Computed values

At the PET-OMat-S (machine-learned potential) level, mohite (Cu<sub>2</sub>S<sub>3</sub>Sn) (-2% biaxial strain parallel to (001)) shows a volume of 19.9 Å³/atom. Measurements on unstrained Cu2S3Sn (Cc) find a volume of 20.11 Å³/atom (diffraction).